white tin (Sn) / revTPSS / volume per atom: 27 Å3/atom [measured: volume = 27.06 Å³/atom (298 K, diffraction)]
HfZr$_2$Ti$_2$N$_5$ (Immm), biaxially strained by -0.5% in the (001) plane / PET-OMat-S (machine-learned potential) / volume per atom: 11 Å3/atom
PtPdSe$_3$S (P2$_1$), -1.5% strain applied along the [010] axis / rev-vdW-DF2 / volume per atom: 22 Å3/atom
MnVAsBi (P3m1) / GGA-PBEsol / volume per atom: 18 Å3/atom
CoPd2Pt (P2/m) / EAM (force field) / volume per atom: 14 Å3/atom
PtPdSi (F$\bar{4}$3m), biaxially strained by +3% in the (001) plane / PET-MAD-S 1.6 (machine-learned potential) / volume per atom: 16 Å3/atom
Pt$_4$Zn$_3$Ga$_3$ (P2/m) / PET-OMAD-S (machine-learned potential) / volume per atom: 16 Å3/atom
zinc-blende GeC (F$\bar{4}$3m), biaxially strained by +2% in the (001) plane / DFT-LDA / volume per atom: 12 Å3/atom
Ca$_2$ZrSnO$_6$ (P4/mmm), external pressure of 10 GPa / PET-MAD-S 1.6+D3(BJ) (machine-learned potential) / volume per atom: 13 Å3/atom
TiC (P6$_3$mc) / r²SCAN / volume per atom: 11 Å3/atom [measured: TiC (Fm-3m): volume = 10.13 Å³/atom (diffraction)]
T2-Mo$_5$B$_2$Si, biaxially strained by -2.4% in the (001) plane / MACE-MPA-0 (machine-learned potential) / volume per atom: 12 Å3/atom [measured: unstrained Mo5B2Si (I4/mcm): volume = 12.47 Å³/atom (diffraction)]
Sb$_2$O$_5$ (P2$_1$/c), biaxially strained by -1.6% in the (100) plane / r²SCAN / volume per atom: 11 Å3/atom [measured: unstrained Sb2O5 (C2/c): volume = 11.37 Å³/atom (diffraction)]